DFT results

Calculations on Mg₂NiGa₃ [Pmm2] with HSE12+SOC yield a V/N of 16.9 Å^3/atom.
Measurements on unstrained TiGe2 (Fddd) find a volume of 15.97 Å³/atom (diffraction). With HSE06, we obtain for TiSi2-type titanium digermanide (-1% uniaxial strain parallel to [001]) a V/N of 15.6 Å^3/atom.
With SevenNet-0 (machine-learned potential), we obtain for WRu₂Pd [P4/mmm] a V/N of 14.7 Å^3/atom.
Calculations on antiperovskite Sr3NSb [Pm-3m] with N12 yield a V/N of 27.2 Å^3/atom.
With PET-OMAD-S (machine-learned potential), we obtain for Sr3As2 [P-3m1] a V/N of 31.5 Å^3/atom.
With HISS, we obtain for YCuMnGe₂ [I4̄m2] (-1.5% uniaxial strain parallel to [110]) a V/N of 17.8 Å^3/atom.
Calculations on Sr₅CaSn₂O₂ [I4/mmm] with PBEsol yield a V/N of 25.7 Å^3/atom.
With GFN1-xTB (tight binding), we obtain for Al₃P₂As [Imm2] a V/N of 21.4 Å^3/atom.
Calculations on Ga₅P₂AsBi₂ [C2] with optPBE-vdW yield a V/N of 26.1 Å^3/atom.
With PET-OMat-S (machine-learned potential), we obtain for ZnCdTe₂ [P4̄m2] (superlattice with 1/1 periodicity) a V/N of 32.8 Å^3/atom.
Calculations on Ni₂AuAg₃ [P4/mmm] with PBEsol yield a V/N of 14.6 Å^3/atom.
With PBEsol, we obtain for SnTaNbO6 [Cm] (-1% biaxial strain in the (001) plane) a V/N of 14.3 Å^3/atom.
With MS2, we obtain for GaAl₂P₂Sb [I4̄m2] ((001) in-plane biaxial strain of +3%) a V/N of 23.7 Å^3/atom.
With SevenNet-l3i5 (machine-learned potential), we obtain for Ti₂Ta₅W [C2] a V/N of 17.7 Å^3/atom.
With r2SCAN, we obtain for Sc₃YAl₂N₆ [P3̄m1] a V/N of 10.9 Å^3/atom.
Calculations on FeGa2Si [P63/mmc] (-3.6% biaxial strain in the (0001) plane) with r2SCAN+rVV10+SOC yield a V/N of 12.7 Å^3/atom.
In the lab, unstrained Rb2ZrCl6 (Fm-3m) shows a volume of 29.29 Å³/atom (diffraction). Calculations on rubidium hexachlorozirconate [R3̄] ((112̄0) in-plane biaxial strain of +2.4%) with r2SCAN+D3(BJ)-ATM yield a V/N of 29.7 Å^3/atom.
Calculations on GaBAsSb [P3m1] with r2SCAN yield a V/N of 20.7 Å^3/atom.
When CaFeO2 (P4/mmm) is measured, the volume is 12.69 Å³/atom (diffraction). With PBEsol, we obtain for CaFeO₂ [C2/m] a V/N of 11.2 Å^3/atom.
In experiments on unstrained CsNO3 (P31), the volume is 17.70 Å³/atom (diffraction). With r2SCAN, we obtain for caesium nitrate [Pmmn] ((100) in-plane biaxial strain of +1%) a V/N of 17.8 Å^3/atom.
With AM05, we obtain for YZrAu2Ge2 [P3m1] a V/N of 19.2 Å^3/atom.
With HSEsol+SOC, we obtain for BaSr₃Ni₄Si₄ [I4mm] (under 2 GPa pressure) a V/N of 22.1 Å^3/atom.
When SnSe2 (P-3m1) is measured, the volume is 25.74 Å³/atom (diffraction). With PET-OMat-S+D3(BJ) (machine-learned potential), we obtain for 1T-SnSe2 [P-3m1] a V/N of 25.7 Å^3/atom.
With rMS-RPBEl, we obtain for Y3Ga [P4/mmm] a V/N of 28.8 Å^3/atom.